Computed values

r2SCAN+rVV10 run on rhombohedral Cd1 Fr4 P2 [R-3m, No. 166] finished: volume = 46.1 Å³ per atom
GGA-PBEsol run on rhombohedral Ca1 P1 Sr1 [R3m, No. 160] finished: heat of formation = -0.86 eV/atom
GGA-PBEsol run on orthorhombic Ba1 In2 [Imma, No. 74] finished: twice the first moment of the Eliashberg function α²F(ω) = 22 meV², electron-phonon-coupling-weighted log-average phonon energy = 9.2 meV
r²SCAN run on SrCa3Pt [Amm2] finished: mass per unit volume = 3.46 g cm⁻³, formation energy with respect to competing phases = 52 meV atom⁻¹, cohesive energy = 3.21 eV/atom, Fermi-level density of states = 0.58 per eV per atom
PBEsol, for the best-conducting or the mean polarisation run on tetragonal Sc1 Si1 Ti1 [P4/nmm, No. 129], wavelength: 633, thickness: 10 finished: lowest plasmon resonance energy (max-conductivity or avg. polarization) = 15.76 eV
r²SCAN run on LiZnNb3O9 [P3c1] finished: heat of formation = -2.66 eV/atom
r2SCAN, for the best-conducting or the mean polarisation run on rhombohedral Ca1 S2 Y1 [R-3m, No. 166] finished: interband onset energy (interband ε₂ = 1, best-conducting or average polarisation) = 1.00 eV, lowest plasmon resonance energy (max-conductivity or avg. polarization) = 2.22 eV
r2SCAN+rVV10 run on monoclinic F3 N1 O3 Pb2 [Cm, No. 8] finished: calculated E_gap = 3.35 eV
HSE run on chalcopyrite CuAlTe2 finished: calculated E_gap = 2.20 eV; vs measured: band gap 2.18 eV (single crystal, 80 K, absorption edge from transmission and reflection)
PBEsol with the coupling to phonons run on tetragonal H5 Y2 [P4/mmm, No. 123] finished: Sommerfeld constant γ = 2.99 mJ/(mol K²)
r²SCAN run on cubic Rh3 Sb1 [Pm-3m, No. 221] finished: magnetic moment = 0.00 μB/atom
r²SCAN run on Pd5HgIn4 [P4/mmm] finished: mass per unit volume = 11.34 g cm⁻³, formation energy with respect to competing phases = 23 meV atom⁻¹, cohesive energy = 3.56 eV/atom, Fermi-level density of states = 0.32 per eV per atom
r2SCAN+rVV10 run on monoclinic Cs1 K2 P11 [C2, No. 5] finished: calculated direct band gap = 2.15 eV
the Bethe-Salpeter equation (on r2SCAN's bands) run on orthorhombic B1 Ga1 O4 Sn1 [Pnma, No. 62], gap: G0W0 finished: Eb^BSE (lowest singlet exciton) = 0.586 eV, energy separation from S1 to the first bright excitonic state = 198 meV, energy spacing from the lowest singlet exciton (S1) to the first nondark one = 198 meV, total oscillator strength f_tot of the first bright exciton = 5.11 per nm³, oscillator strength of the first bright exciton along its strongest polarization direction = 15.3 per nm³, singlet–triplet exchange splitting of the lowest exciton = 543.7 meV
r²SCAN run on cubic Bi1 F1 O1 [P2_13, No. 198] finished: mass per unit volume = 8.09 g cm⁻³, formation energy with respect to competing phases = 87 meV atom⁻¹, cohesive energy = 3.86 eV/atom; vs measured: Bi1 F1 O1 (E0_1 type, P4/nmm): density 9.1 g/cm³
r²SCAN run on tetragonal Hf1 Mg1 N2 [I4_1/amd, No. 141] finished: K0 = 206 GPa
r2SCAN+D4 run on orthorhombic F3 Sb1 [Ama2, No. 40] finished: magnetic moment = 0.00 μB/atom
r²SCAN run on orthorhombic B4 V1 W2 [Immm, No. 71] finished: site magnetic moment (max.) = 0.45 μB, spontaneous magnetization = 0.00 T, absolute spin polarisation at the Fermi level = 0.0 %, FM stabilisation energy against the most favourable competing order = -9 meV per magnetic atom
r2SCAN+rVV10 run on KAuTe [Pmma], gap: HSE06, wavelength: 589, thickness: 500 finished: calculated Kane energy at the minimum direct band gap = 0.00 eV
r²SCAN run on orthorhombic perovskite CaTiO3 finished: high-frequency dielectric constant = 5.64, lowest optical phonon frequency ω_opt(Γ) = -33 cm-1, highest phonon frequency at Γ with the non-analytical term correction = 813 cm-1; vs measured: electronic permittivity 6 (300 K)
r²SCAN run on hexagonal As3 Cl1 O12 Sr5 [P6_3/m, No. 176] finished: volume = 15.7 Å³ per atom; vs measured: volume 15.61 Å³/atom (298 K, diffraction)
GGA-PBEsol run on cubic Al1 Cu1 Li2 [F-43m, No. 216] finished: resistivity of a square wire of width 8 nm at room temperature = 15.7 uOhm cm, phonon-limited mass resistivity at room temperature = 19.8 μΩ cm g/cm³
r²SCAN run on Tl5Se4 [P-3m1] finished: magnetic moment = 0.00 μB/atom
r²SCAN run on PaSc2Zr4Ir3 [P4/mbm] finished: mass per unit volume = 9.69 g cm⁻³, cohesive energy = 6.49 eV/atom, Fermi-level density of states = 0.699 per eV per atom
r²SCAN run on monoclinic O5 P1 Ta1 [P2_1/c, No. 14] finished: volume = 12.7 Å³ per atom; vs measured: volume 14.08 Å³/atom (diffraction)
r2SCAN with the coupling to phonons run on tetragonal Cu1 Nb4 Si1 [P4/mcc, No. 124] finished: r2SCAN Sommerfeld coefficient = 20.57 mJ/(mol K²)
r²SCAN run on rock-salt BaO finished: high-frequency dielectric constant = 3.88, lowest optical phonon frequency ω_opt(Γ) = 103 cm-1, highest phonon frequency at Γ with the non-analytical term correction = 404 cm-1, average polar-mode frequency ⟨ω⟩ = 103 cm-1; vs measured: electronic permittivity 3.83 (rocksalt)
r2SCAN+D4 run on orthorhombic I [Immm, No. 71], no spin finished: heat of formation = 0.09 eV/atom
r2SCAN+rVV10 run on monoclinic LaNbO4 finished: pressure coefficient of the mean refractive index = 6.46 10⁻³ per GPa, maximum stress-optic constant C = 10.19 per TPa, largest longitudinal-mode acousto-optic figure of merit = 6.11 10⁻¹⁵ s³/kg, maximum n⁷p²/(ρv) for Brillouin scattering = 242 10⁻⁹ m² s/kg
HSE run on AcTaO4 [I41/a] finished: calculated direct band gap = 6.57 eV
PBEsol, for the best-conducting or the mean polarisation run on hexagonal Cu5 Si7 Y6 [P-62m, No. 189], wavelength: 633, thickness: 10 (remark: above a zero of ε1 at 1.92 eV that is too damped to count) finished: lowest plasmon resonance energy (max-conductivity or avg. polarization) = 15.15 eV
HSE06 with spin-orbit coupling where it matters run on monoclinic H4 Mg2 Ni1 [C2/c, No. 15] finished: electron effective mass = 0.67 m₀